Simulation summary

Ruddlesden-Popper Sr2TiO4 (I4/mmm)
functional: rev-vdW-DF2
energy of formation: -3.28 eV/atom
experimental value: formation enthalpy = -2287.4 kJ/mol (298 K)

cubic perovskite potassium tantalum oxide
functional: B3LYP
energy of formation: -2.92 eV/atom
experimental value: formation enthalpy = -1408 kJ/mol (perovskite, powder, calorimetry)

BaHgSe2 (Pmc21)
functional: PBE0
energy of formation: -1.35 eV/atom

barium titanium germanate (Cmm2)
functional: revPBE
energy of formation: -2.34 eV/atom

perovskite YTiO3
functional: B3LYP
energy of formation: -3.60 eV/atom

BaGa2Si2O8 (C2/c)
functional: r2SCAN0
energy of formation: -2.85 eV/atom

wolframite indium orthotantalate
functional: r²SCAN
energy of formation: -2.63 eV/atom

EuBiW2O9 (Pnma)
functional: HSE
energy of formation: -2.19 eV/atom

garnet-type Co3Al2Si3O12
functional: rev-vdW-DF2
energy of formation: -2.29 eV/atom

dimorphite (As4S3) (Pnma)
functional: rVV10
energy of formation: -0.10 eV/atom

B2 RuGa (Pm-3m), using the r²SCAN-relaxed structure
functional: RPA
energy of formation: -0.33 eV/atom
experimental value: formation enthalpy = -70.8 kJ/mol (give or take 0.024, by direct synthesis calorimetry)

LaTi2Al20 (Fd-3m)
functional: r2SCAN0
energy of formation: -0.29 eV/atom

CaZnOS (P63mc)
functional: HSE
energy of formation: -1.98 eV/atom

pyrochlore LHO
functional: PBE0
energy of formation: -3.71 eV/atom

strontium magnesium tetrafluoride (P21)
functional: rVV10
energy of formation: -3.90 eV/atom

rutile germanium oxide
functional: BEEF-vdW
energy of formation: -1.55 eV/atom
experimental value: formation enthalpy = -580.1 kJ/mol (298.15 K)

La3LuSe6 (Pnnm)
functional: B3LYP
energy of formation: -2.28 eV/atom

stephanite (Ag5SbS4)
functional: RPBE
remark: it relaxed far from the starting structure
energy of formation: -0.10 eV/atom

trigonal caesium nitrate
functional: GGA-PBE
energy of formation: -1.01 eV/atom
experimental value: formation enthalpy = -494 kJ/mol (298 K)

orthorhombic calcium metatantalate
functional: r2SCAN+rVV10, corrected for spin-orbit coupling
energy of formation: -3.33 eV/atom

D022 tantalum trialuminide
functional: revTPSS
energy of formation: -0.32 eV/atom
experimental value: formation enthalpy = -26.1 kcal/mol, or -0.283 eV/atom (298 K)

Mg10Si3O14(OH)4 (Pnn2)
functional: BEEF-vdW
energy of formation: -2.49 eV/atom
experimental value: Mg10Si3O14(OH)4 (superhydrous B, Pnnm): formation enthalpy = -9328 kJ/mol, or -2.762 eV/atom (298 K, drop-solution calorimetry)

calcite-type GaBO3 (R-3c)
functional: rev-vdW-DF2
energy of formation: -2.25 eV/atom

lanthanum oxide bromide (P4/nmm)
functional: RPBE
remark: it relaxed far from the starting structure
energy of formation: -2.89 eV/atom

cubic nickel monoxide
functional: GGA-PBE
energy of formation: -0.63 eV/atom
experimental value: formation enthalpy = -239.7 kJ/mol (298 K, Kubaschewski thermochemical tables)

CdSiO3 (P21/c)
functional: HSEsol
energy of formation: -2.29 eV/atom
experimental value: formation enthalpy = -1189 kJ/mol (monoclinic, 298 K)

cobalt triphosphide skutterudite
functional: vdW-DF2
energy of formation: -0.33 eV/atom
experimental value: formation enthalpy = -204.6 kJ/mol (298 K)

Yb2Ti2O7 (Fd-3m)
functional: PBE+D3
energy of formation: -3.10 eV/atom

sulvanite Cu3NbSe4 (P-43m)
functional: BEEF-vdW
energy of formation: -0.51 eV/atom

C40 niobium disilicide (P6222)
functional: HSE
energy of formation: -0.62 eV/atom
experimental value: formation enthalpy = -138.1 kJ/mol, or -0.4771 eV/atom (hexagonal, 298 K)

Tl2Cu2SnS4 (Ibam)
functional: revPBE+D3
remark: D3 may have made this false
energy of formation: -0.32 eV/atom

CsSc(SeO3)2 (Pnma)
functional: RPBE
remark: it relaxed far from the starting structure
energy of formation: -1.61 eV/atom